MoS2 (P63/mmc): theory against experiment

Formation energy. Calculations give -0.971 eV/atom with HSE06+D3, -0.976 eV/atom with r2SCAN+D4, -1.016 eV/atom with LDA, -0.977 eV/atom with r2SCAN and -0.968 eV/atom with r2SCAN+rVV10. Measurements give -276 kJ/mol, or -0.954 eV/atom (formation enthalpy) and -275.31 kJ/mol, or -0.95112 eV/atom (formation enthalpy, 298 K).

Volume. Calculations give 19.69 Å³/atom with r2SCAN+rVV10, 19.76 Å³/atom with r2SCAN+D4, 16.99 Å³/atom with LDA, 19.01 Å³/atom with r2SCAN and 16.63 Å³/atom with HSE06+D3. In the lab it is 17.86 Å³/atom (diffraction).

Cohesive energy. Calculations give 5.02 eV/atom with r2SCAN+rVV10 and 4.82 eV/atom with r2SCAN. Measurements give 5.18 eV per atom, 5.13 eV per atom (heats of formation) and 1488.1 kJ/mol, or 5.1411 eV per atom (molybdenite-2H, 298 K, enthalpy of atomisation from thermochemical data).